| formula | symmetry | system | method | remark | result | measured |
|---|---|---|---|---|---|---|
| TaSbO5 | #107 | - | DFT-LDA | - | calculated energy gap 1.9 eV | - |
| ordered In0.5Ga0.5Sb0.5As0.5 | #25 | - | DFT (PBE) | - | ΔHf -0.2 eV atom⁻¹ | - |
| NiPt | #221 | - | EAM (force field) | doubtful: the cell is unstable against strain in DFT | shear modulus (VRH average) 36.74 GPa; modulus of elasticity (Hill average) 104.1 GPa; elastic constant C11 215.7 GPa; elastic constant C12 202.6 GPa; elastic constant C44 93.22 GPa; isotropic Poisson ratio (VRH) 0.416 | - |
| Hf2Zr4Ni3Pt3Ge6 | #115 | +2.25% shear strain between [100] and [001] | DFT (PBE) | doubtful: it includes the strain energy of another functional's geometry | ΔE vs. the undeformed cell 2.451 meV/atom | - |
| cubic CsGeBr3 | Pm-3m | - | MACE-MPA-0 (machine-learned potential) | - | volume per atom 36 Å³ per atom | - |
| ordered Mg0.375Zn0.625O | #6 | +1% biaxial strain in the (001) plane | DFT (PBE) | - | d_max from Mg to its first coordination shell 2.016 Å; out-of-plane strain ε⊥ for the (001) orientation -1.381 % | - |
| HfSi5N8 | I-4 | - | GFN1-xTB (tight binding) | - | volume per atom 11 Å³ per atom | - |
| GePb5C2 | R3m | - | LAK | doubtful: it includes the strain energy of another functional's geometry | ΔHf 0.8 eV atom⁻¹ | - |
| SnSi7C4Ge4 | P3m1 | - | SevenNet-l3i5 (machine-learned potential) | - | ΔHf 0.3 eV atom⁻¹ | - |
| Fe3Co2Pt | P2/m | +1.5% biaxial strain in the (001) plane | DFT (PBE) | - | unit-cell edge length a 2.628 Å; unit cell dimension b 3.890 Å; lattice constant c 7.466 Å; ρ 10.57 g/cm^3; nearest-neighbor distance averaged over all atoms 2.455 Å; minimum first-shell distance around Pt 2.603 Å | - |
| WCrN | #129 | - | RPBE | doubtful: it includes the strain energy of another functional's geometry | ΔHf 0.0 eV atom⁻¹ | - |
| alpha-Si3N4 | P31c | - | DFT (PBEsol) | - | volume per atom 11 Å³ per atom | volume = 10.49 Å³/atom (diffraction) |